- trigonal Mg₄TiSiO₈ (space group P3m1, trigonal), substitutional F impurity at the O site (site 1 of 4), x_F = 6.25%: PBEsol lattice parameter along the a axis 5.977 Å, unit-cell parameter c 4.968 Å, ⟨d_NN⟩ (dopant site, 4-fold coordination) 2.007 Å, volume change per atom 0.877 %
- orthorhombic NiGe (space group Pnma): PBEsol lattice parameter along the a axis 5.317 Å, unit cell dimension b 3.437 Å, unit-cell parameter c 5.731 Å, ρ_calc 8.329 g/cc, mean NN distance 2.322 Å, minimum interatomic distance 2.322 Å [experimental value: a = 5.381, b = 3.428, c = 5.811 Å (on the paper's own axes)]
- cubic Be-Mn-Co compound Be₂MnCo (space group Fm3̄m, cubic): PBEsol lattice parameter along the a axis 5.247 Å
- trigonal WMoSe₃Te (space group P3m1, trigonal): PBE+D3(BJ) lattice parameter along the a axis 3.330 Å, unit-cell parameter c 13.02 Å, ρ_calc 8.558 g/cc, mean NN distance 2.564 Å, mean interatomic distance between tellurium and its 3 nearest neighbouring atoms 2.702 Å
- HfZrTi2O8 (space group Cm): r2SCAN lattice parameter along the a axis 10.85 Å, unit cell dimension b 3.892 Å, unit-cell parameter c 7.775 Å
- trigonal Cd₃Zn₃S₄Se₂ (space group P3m1, trigonal): PBEsol lattice parameter along the a axis 4.003 Å, unit-cell parameter c 19.89 Å
- Heusler Ni₂TiAl: PBEsol lattice parameter along the a axis 5.826 Å [experimental value: a = 5.86 Å (L2_1)]
- W7Mo (space group C2/m): r2SCAN lattice parameter along the a axis 10.02 Å, unit cell dimension b 3.169 Å, unit-cell parameter c 8.975 Å
- monoclinic GaAlAsP (space group Pm, monoclinic), substitutional Sb impurity at the P site (site 3 of 4), 1 out of 12: PBEsol lattice parameter along the a axis 6.482 Å, unit cell dimension b 11.83 Å, unit-cell parameter c 6.819 Å, ⟨d_NN⟩ (dopant site, 4-fold coordination) 2.589 Å, volume change per atom 1.464 %
- monoclinic ordered Ge₁.₅Si₁.₅N₄ (space group C2, monoclinic), substitutional In impurity at the Ge site (site 2 of 2), 1 out of 6: LDA lattice parameter along the a axis 9.344 Å, unit cell dimension b 6.729 Å, unit-cell parameter c 6.570 Å, ⟨d_NN⟩ (dopant site, 4-fold coordination) 2.043 Å, volume change per atom 3.320 %
- Ag5CuSn2 (space group Pm), Pb substituting for Sn (site 1 of 2), 25% Pb: r2SCAN lattice parameter along the a axis 5.133 Å, unit cell dimension b 4.724 Å, unit-cell parameter c 6.062 Å, ⟨d_NN⟩ (dopant site, 12-fold coordination) 3.015 Å, volume change per atom 1.647 %
- rhombohedral zirconium aluminum carbide Zr₅Al₂C₃ (space group R3̄m, rhombohedral), substitutional B impurity at the C site (site 1 of 2), 1 out of 9: r2SCAN lattice parameter along the a axis 3.340 Å, unit-cell parameter c 51.90 Å, ⟨d_NN⟩ (dopant site, 6-fold coordination) 2.368 Å, volume change per atom 0.939 %